First-principles data

HSE06+D3(BJ) gives BrErSe in Pmmn, No. 59 (using the ErSeI cell parameters) a largest spin moment on one atom of 2.995 μB.
hybrid DFT (HSE06) predicts that CdMnOS in Pmmn (spins parallel) has a largest spin moment on one atom of 4.334 μB.
PBEsol+U gives Ce<sub>2</sub>ClNO in P3m1, No. 156 a largest spin moment on one atom of 0.972 μB.
DFT (PBEsol) gives AlFeNa<sub>2</sub>O<sub>4</sub> in P2/m, No. 10 a largest spin moment on one atom of 3.860 μB.
hybrid DFT (HSE06) gives BaNiTe2O8 in R-3 (spins 120° spiral) a largest spin moment on one atom of 1.690 μB and an energy relative to the parallel start of 0.587 meV per Ni atom.
PBEsol+SOC predicts that CrCu<sub>2</sub>GaO<sub>4</sub> in P-3m1, No. 164 (↑↑↓) has a largest spin moment on one atom of 2.747 μB, a largest orbital moment on one atom, in size of 0.030 μB and an energy relative to the parallel start of -29.17 meV per Cr atom.
optB88-vdW+U gives BiCrI<sub>6</sub> in C2, No. 5 a largest spin moment on one atom of 3.306 μB.
MS-B86bl predicts that Cu<sub>2</sub>GaMn in Fm-3m, No. 225 (↑↑↓↓ spin order) has a largest spin moment on one atom of 3.825 μB.
AM05 predicts that BMn<sub>6</sub>Zr<sub>2</sub> in Fm-3m, No. 225 (↑↑↓) has a largest spin moment on one atom of 1.605 μB.
BEEF-vdW predicts that CaCe<sub>2</sub>O<sub>4</sub> in Fd-3m, No. 227 has a largest spin moment on one atom of 0.971 μB.
BEEF-vdW gives cobalt metastannate in R-3, No. 148 ([0001] axis strained uniaxially by -1%) a largest spin moment on one atom of 2.615 μB, an energy relative to the unstrained cell of 0.652 meV/atom and a uniaxial stress, positive in tension of -1.532 GPa.
AM05 gives CaCr2S4 in P2/m (spins up-up-down) a largest spin moment on one atom of 2.839 μB and an energy relative to the parallel start of -1.465 meV per Cr atom.
Hartree-Fock predicts that C<sub>16</sub>H<sub>28</sub>CuN<sub>2</sub>O<sub>2</sub> in C2/c, No. 15 ((100)-plane biaxial strain: -1.5%) has a largest spin moment on one atom of 0.931 μB.
PBEsol+SOC predicts that NdRbS<sub>2</sub> in R-3m, No. 166 has a largest spin moment on one atom of 2.834 μB and a largest orbital moment on one atom, in size of 1.864 μB.
DFT (r2SCAN) predicts that CoRuCrO4 in Imma has a largest spin moment on one atom of 2.850 μB.
In the lab, unstrained LaFeO3 (Pnma) shows an ordered moment of 4 μB (for Fe, 290 K, neutron powder diffraction). hybrid DFT (HSE06) predicts that lanthanum iron oxide in Imma, No. 74 ((001)-plane biaxial strain: +0.8%) has a largest spin moment on one atom of 4.190 μB, an energy relative to the unstrained cell of 1.418 meV/atom and a mean in-plane stress, positive in tension of 2.295 GPa.
DFT (PBEsol) predicts that La<sub>2</sub>NiO<sub>6</sub>Pt in C2/m, No. 12 (↑↑↓) has a largest spin moment on one atom of 1.384 μB and an energy relative to the parallel start of -6.980 meV per Ni atom.
vdW-DF-cx predicts that CrMgO<sub>10</sub>Si<sub>4</sub> in P4/ncc, No. 130 has a largest spin moment on one atom of 3.663 μB.
WC gives FeHf<sub>2</sub>KO<sub>6</sub> in Amm2, No. 38 (remark: not the ground state) a largest spin moment on one atom of 3.978 μB.
hybrid DFT (HSE06) gives CoCrCu<sub>2</sub>O<sub>4</sub> in P-3m1, No. 164 (parallel spins) a largest spin moment on one atom of 2.871 μB.
HISS predicts that CuINi<sub>2</sub>O<sub>6</sub> in R3, No. 146 has a largest spin moment on one atom of 1.779 μB.
rev-vdW-DF2 gives Al<sub>3</sub>Fe<sub>2</sub> in I4/mmm, No. 139 a largest spin moment on one atom of 0.045 μB.
WC predicts that Ca<sub>2</sub>CoO<sub>2</sub>S<sub>2</sub>Zn in P3m1, No. 156 has a largest spin moment on one atom of 2.172 μB.
DFT (PBEsol) gives CrCs<sub>2</sub>F<sub>6</sub>Li in P-3m1, No. 164 (remark: doubtful) a largest spin moment on one atom of 2.780 μB.